According to HSE06 hybrid DFT, cesium thallium indium telluride (CsTlIn2Te4) (I422, #97) has a theoretical direct band gap of 2.28 eV. At the r2SCAN+U level, iron uranium oxide (Fe2UO6) (P-31m, #162) shows a theoretical direct band gap of 2.01 eV. At the r2SCAN meta-GGA level, chromium nickel phosphide (CrNiP2) (P21/m, #11) shows a net magnetization of 0.00 Bohr magnetons per atom. According to r2SCAN meta-GGA, TmPtSb (F-43m) has a ΔEf of -1.37 eV/atom. At the HSE06 hybrid DFT level, MgGaSe2Br (P-3m1) shows a theoretical direct band gap of 1.66 eV. At the r2SCAN+rVV10 level, RbTiO2F (P4/mmm, #123) shows a ΔEf of -3.06 eV/atom. At the PBE+U level, barium manganese rhenium oxide (Ba2MnReO6) (R-3m, #166) shows a highest magnetic moment on any atom of 4.19 μ_B, a saturation magnetization of 0.32 T, a spin polarization ratio at the Fermi energy (absolute value) of 100 % and an energetic preference for ferromagnetism over the lowest-lying alternative ordering of 44 meV per magnetic atom. In the lab, Ba2MnReO6 (Fm-3m) shows a saturation moment per atom of 0.391 μB. At the DFT (PBE) level, TmIrPt2B (P4mm) (remark: 4f moments left out) shows a net magnetization of 0.00 Bohr magnetons per atom. According to r2SCAN meta-GGA, lutetium mercury nitride (Lu3HgN) (Pm-3m, #221) has a volumetric mass density of 12.31 g/cm3, a cohesive energy of 4.75 eV/atom and a density of states at the Fermi level of 0.09 per eV per atom. According to DFT (PBE), La2CoMnO6 (C2/m) has a volumetric mass density of 6.83 g/cm3, an energy above the lowest-energy combination of other phases of 5 meV atom⁻¹, a cohesive energy of 6.06 eV/atom and a density of states at the Fermi level of 0.23 per eV per atom. According to HSE06 hybrid DFT, AgBi2O2I3 (P4/nmm, #129) has a theoretical direct band gap of 1.87 eV. According to r2SCAN+rVV10, NbI4Cl (I4, #79) has a volume per atom of 38.4 Å^3/atom. At the r2SCAN meta-GGA level, CuMgGaO4 (Imma) shows a highest magnetic moment on any atom of 1.01 μ_B, a saturation magnetization of 0.00 T and an energetic preference for ferromagnetism over the lowest-lying alternative ordering of -39 meV per magnetic atom. According to r2SCAN meta-GGA, sodium iridium platinum boride (Na2Ir3Pt3B4) (P6/mmm, #191) has a shear modulus of 80 GPa and a Young's modulus of 214 GPa. At the r2SCAN+U level, K2Co(SeO3)2 (R-3m, #166) shows a ΔEf of -1.46 eV/atom. At the r2SCAN meta-GGA level, AlSbO2F4 (P21/c, #14) shows a volumetric mass density of 4.57 g/cm3 and a cohesive energy of 4.69 eV/atom. At the r2SCAN meta-GGA level, CeCo3Al6 intermetallic (Cmcm, #63) shows a highest magnetic moment on any atom of 0.92 μ_B, a saturation magnetization of 0.02 T and a spin polarization ratio at the Fermi energy (absolute value) of 15 %. According to DFT (PBE), titanium vanadium nitride (TiVN2) (R-3m, #166) has a highest magnetic moment on any atom of 0.68 μ_B, a saturation magnetization of 0.00 T, a spin polarization ratio at the Fermi energy (absolute value) of 0.0 % and an energetic preference for ferromagnetism over the lowest-lying alternative ordering of -15 meV per magnetic atom. According to r2SCAN meta-GGA, Co4Ge2P7S3 (P1, #1) has a volumetric mass density of 4.80 g/cm3, an energy above the lowest-energy combination of other phases of 112 meV atom⁻¹ and a cohesive energy of 4.09 eV/atom. According to r2SCAN meta-GGA, Sc2In3 intermetallic (P4/m, #83) (remark: the magnetic order is undecided) has a highest magnetic moment on any atom of 0.11 μ_B, a saturation magnetization of 0.03 T, a spin polarization ratio at the Fermi energy (absolute value) of 14 % and an energetic preference for ferromagnetism over the lowest-lying alternative ordering of 1 meV per magnetic atom. According to r2SCANh, barium lead oxide (Ba4PbO5) (I4, #79) has a ΔEf of -2.45 eV/atom. At the r2SCAN+U level, manganese chromium chloride (Mn2CrCl6) (Pnnm, #58) shows a highest magnetic moment on any atom of 4.46 μ_B. According to r2SCAN meta-GGA, lithium rhodium oxide (Li3Rh4O8) (R-3m, #166) has a net magnetization of 0.07 Bohr magnetons per atom. At the r2SCAN+rVV10 level, CsNbBr3 (P63/mmc) shows a volume per atom of 31.2 Å^3/atom. According to r2SCAN meta-GGA, cesium sodium zinc arsenide (CsNa2Zn3As3) (P63/mcm, #193) has a volumetric mass density of 4.27 g/cm3, an energy above the lowest-energy combination of other phases of 73 meV atom⁻¹ and a cohesive energy of 2.24 eV/atom. According to DFT (PBE), nickel diphosphide (R-3m, #166) (without spin polarization) has a ΔEf of -0.28 eV/atom. When NiP2 (C2/c) is measured, the formation enthalpy is -40 kcal/mol (298 K). According to a learned potential, on a structure that the potential relaxed and DFT didn't, NaLi5B2N4 (P-1, #2) has a V_MLIP (MLIP-relaxed geometry, not DFT-relaxed) of 10.16 Å^3/atom, a MLIP formation energy (MLIP-relaxed structure, no DFT relaxation) of -0.856 eV/atom and a ΔE_MLIP vs. competing phases (MLIP-relaxed, not DFT-relaxed) of 31 meV atom⁻¹. According to r2SCAN meta-GGA, manganese thorium oxide (Mn7ThO12) (Im-3, #204) has a volumetric mass density of 6.38 g/cm3, an energy above the lowest-energy combination of other phases of 44 meV atom⁻¹, a cohesive energy of 5.48 eV/atom and a density of states at the Fermi level of 0.18 per eV per atom. At the r2SCAN+rVV10 level, lithium lutetium magnesium telluride (LiLuMgTe3) (R3m, #160) shows a volume per atom of 29.3 Å^3/atom. At the r2SCAN meta-GGA level, CuAlSnS4 (Imma) shows a ΔEf of -0.77 eV/atom. At the DFT (PBE) level, lithium magnesium titanium oxide (Li2MgTiO4) (P4/nmm, #129) shows a net magnetization of 0.00 Bohr magnetons per atom. At the PBEsol+DMFT at 600 K with a fixed double counting level, strontium chromium nitride (Sr3CrN3) (P63/m, #176) (double counting: fixed, kelvin: 600) shows a magnetic-ion contribution to the states at the poorer edge of the DMFT gap (0 if there is no gap or a wide band sets it) of 0.0 %.